First-principles data

formula; space group; experiment; method; remark; result
ordered CdS0.5Se0.5; Cm; CdS0.5Se0.5 (alloy, P63mc): refractive index 2.35 (film, transmission); PBE; doubtful; "orientationally averaged electronic relative permittivity ε_r,∞ 7.524; directionally averaged long-wavelength refractive index 2.743"
ordered MgS0.5Se0.5; P-4m2; -; PBEsol; -; "orientationally averaged electronic relative permittivity ε_r,∞ 4.436; directionally averaged long-wavelength refractive index 2.106; extraordinary minus ordinary refractive index 0.002"
Cs2PdHgCl6; I4/mmm; -; PBE; -; "orientationally averaged electronic relative permittivity ε_r,∞ 4.182; directionally averaged long-wavelength refractive index 2.045"
ordered Mg0.5Zn0.5F2; I41md; Mg0.5Zn0.5F2 (phase not stated): refractive index 1.41 (single crystal, at 589 nm, along c); r2SCAN; -; "orientationally averaged electronic relative permittivity ε_r,∞ 2.172; directionally averaged long-wavelength refractive index 1.474; extraordinary minus ordinary refractive index 0.021"
Bi4O4IBr3; Pm; -; PBEsol; -; "orientationally averaged electronic relative permittivity ε_r,∞ 7.118; directionally averaged long-wavelength refractive index 2.668"
AlBP2; Cm; -; r2SCAN+D4; -; orientationally averaged electronic relative permittivity ε_r,∞ 8.952
B1 sodium hydride; -; -; r2SCAN; -; orientationally averaged electronic relative permittivity ε_r,∞ 2.881
Y2ScAlO6; R3; -; PBEsol; -; "orientationally averaged electronic relative permittivity ε_r,∞ 4.427; directionally averaged long-wavelength refractive index 2.104; extraordinary minus ordinary refractive index -0.061"
KH2P; P21/m; -; PBE; -; "orientationally averaged electronic relative permittivity ε_r,∞ 3.180; directionally averaged long-wavelength refractive index 1.783"
SrCaZrTiO6; I-4; -; PBE; -; "orientationally averaged electronic relative permittivity ε_r,∞ 5.354; directionally averaged long-wavelength refractive index 2.314; extraordinary minus ordinary refractive index 0.024"
rocksalt lithium fluoride; -; electronic permittivity 1.92 (square of refractive index), refractive index 1.39 (at 580 nm); r2SCAN+D3(BJ)-ATM; -; "orientationally averaged electronic relative permittivity ε_r,∞ 1.998; directionally averaged long-wavelength refractive index 1.413; extraordinary minus ordinary refractive index 0.000"
Sc4AlInN6; C2; -; PBE; -; orientationally averaged electronic relative permittivity ε_r,∞ 9.047
RbKNiF6; F-43m; -; PBEsol; -; orientationally averaged electronic relative permittivity ε_r,∞ 2.373
ordered Sc0.5Ga0.5N; Pmmn; -; PBEsol; -; "orientationally averaged electronic relative permittivity ε_r,∞ 9.150; directionally averaged long-wavelength refractive index 3.025"
InGaAlP3; P3m1; -; PBE; doubtful; orientationally averaged electronic relative permittivity ε_r,∞ 10.05
CsTlSnCl6; F-43m; -; PBEsol; -; "orientationally averaged electronic relative permittivity ε_r,∞ 3.470; directionally averaged long-wavelength refractive index 1.863; extraordinary minus ordinary refractive index 0.000"